Calculated properties

formula, symmetry, case, method, remark, result, expt.
RuAl2, I4/mmm, "+2.25% strain along the [001] axis, no transverse cell relaxation", PET-OMAD-S (machine-learned potential), without LO-TO splitting, top optical phonon 408 cm⁻¹, -
lithium monosilicide (LiSi), P3m1, -, PET-MAD-S 1.6 (machine-learned potential), doubtful: it includes the strain energy of another functional's geometry, energy of formation -0.09 eV per atom, "LiSi (I41/a): formation enthalpy = -36.61 kJ/mol, or -0.1897 eV/atom (powder, 298 K)"
BaHfBi2, R-3m, +2% biaxial strain in the (0001) plane, MS-PBEl, -, theoretical band gap 0.00 eV, -
PtPbBiO6, P312, "(0001)-plane biaxial strain: +2.4%, cell clamped out of plane", HSE06 hybrid DFT, -, "density of states within about 0.2 eV of the Fermi level 0.296 states/eV per atom; energy relative to the unstrained cell 16.58 meV/atom; mean in-plane stress, positive in tension 7.657 GPa", -